First-principles data

* zinc-blende InSb: PBE+D3(BJ) G_VRH 20.09 GPa, Hill Young's modulus EH 52.12 GPa, elastic constant C11 60.23 GPa, elastic constant C12 34.14 GPa, elastic constant C44 26.83 GPa, ν (Hill average) 0.297 [measured: shear modulus 22.1 GPa (isotropic average of measured elastic constants), Young's modulus 61.9 GPa (zincblende, isotropic polycrystal average), C11 67 GPa (single crystal, 298 K), C12 35.9 GPa, C44 30.2 GPa (cubic ZnS structure), Poisson's ratio 0.298 (isotropic average of measured elastic constants)]
* fluorite-type CoSi2 in Fm-3m: GFN1-xTB (tight binding) G_VRH 43.75 GPa, Hill Young's modulus EH 121.1 GPa, elastic constant C11 217.0 GPa, elastic constant C12 151.3 GPa, elastic constant C44 53.03 GPa [measured: Young's modulus 160 GPa, C11 225 GPa (single crystal, 298 K, ultrasonic), C12 138 GPa (single crystal, 298 K, ultrasonic), C44 84 GPa (single crystal, 298 K, ultrasonic)]
* Cd3HgS2Se2 in Pm, No. 6: PET-OMat-S (machine-learned potential) G_VRH 15.43 GPa, Hill Young's modulus EH 41.78 GPa, ν (Hill average) 0.354, aggregate compressional wave velocity VP 3.494 km s⁻¹, transverse wave speed cT in a polycrystalline solid 1.662 km s⁻¹, elastic Debye temperature θD 182.8 K
* KYF2I2 in R3m, No. 160: SevenNet-l3i5+D3(BJ) (machine-learned potential) G_VRH 11.78 GPa, Hill Young's modulus EH 31.26 GPa, elastic constant C11 50.20 GPa, elastic constant C12 22.95 GPa, elastic constant C13 18.35 GPa, elastic constant C33 51.10 GPa
* ordered Sn0.125Ge0.125Si0.75 in R3m, No. 160: PW91 G_VRH 51.65 GPa, Hill Young's modulus EH 126.1 GPa, elastic constant C11 150.5 GPa, elastic constant C12 41.93 GPa, elastic constant C13 34.20 GPa
* BaCaMg4Bi4 in P2/m: PET-OMat-S (machine-learned potential) G_VRH 19.62 GPa, Hill Young's modulus EH 48.98 GPa, ν (Hill average) 0.248, aggregate compressional wave velocity VP 3.241 km s⁻¹, transverse wave speed cT in a polycrystalline solid 1.876 km s⁻¹, elastic Debye temperature θD 193.1 K
* W2Mo3N5 in P-6m2: MACE-MPA-0 (machine-learned potential) G_VRH 203.7 GPa, Hill Young's modulus EH 529.5 GPa, elastic constant C11 698.0 GPa, elastic constant C12 337.7 GPa, elastic constant C13 248.1 GPa, elastic constant C33 909.0 GPa
* trigonal Se: DFT-PBE (remark: doubtful: it relaxed to a cell whose proportions differ from the given one's by over 8%) G_VRH 15.46 GPa, Hill Young's modulus EH 38.35 GPa, elastic constant C11 31.25 GPa, elastic constant C12 9.71 GPa, elastic constant C13 23.44 GPa [measured: shear modulus 9.2 GPa (trigonal, isotropic value for single-crystal data), Young's modulus 23.4 GPa (hexagonal, isotropic average from single-crystal elastic constants, ultrasonics), C11 18.7 GPa (hexagonal, single crystal, 300 K), C12 7.1 GPa (hexagonal, single crystal, 300 K), C13 25.2 GPa (trigonal, single crystal, 298 K)]
* In3Ga3WO12 in R3, No. 146: PET-MAD-S 1.6+D3(BJ) (machine-learned potential) G_VRH 51.06 GPa, Hill Young's modulus EH 139.0 GPa, elastic constant C11 218.2 GPa, elastic constant C12 109.2 GPa, elastic constant C13 140.3 GPa, elastic constant C33 335.2 GPa
* ZrMoN2 in P-6m2, No. 187: MACE-MPA-0 (machine-learned potential) (remark: doubtful: it relaxed to a cell whose proportions differ from the given one's by over 8%) G_VRH 88.77 GPa, Hill Young's modulus EH 235.0 GPa, elastic constant C11 383.1 GPa, elastic constant C12 214.6 GPa, elastic constant C13 170.6 GPa, elastic constant C33 228.4 GPa
* Co2FeZn in P4/mmm, No. 123: MACE-MPA-0 (machine-learned potential) G_VRH 85.18 GPa, Hill Young's modulus EH 218.7 GPa, elastic constant C11 243.9 GPa, elastic constant C12 143.4 GPa, elastic constant C13 132.9 GPa, elastic constant C33 216.6 GPa
* GaB6P7 in R3m, No. 160: MACE-MPA-0 (machine-learned potential) G_VRH 72.22 GPa, Hill Young's modulus EH 182.9 GPa, elastic constant C11 235.0 GPa, elastic constant C12 67.43 GPa, elastic constant C13 73.07 GPa, elastic constant C33 283.7 GPa